At the HSE06, corrected for spin-orbit coupling level, orthorhombic lead hafnate (Pbam) shows a calculated bandgap energy of 3.61 eV. Experiment gives it a band gap of 3.4 eV (perovskite, optical measurement).
At the B3LYP level, Cd12Ge17B8O58 (P-4) shows a calculated bandgap energy of 3.96 eV. As measured, Cd12Ge17B8O58 (phase not stated) has a band gap of 4.27 eV (powder).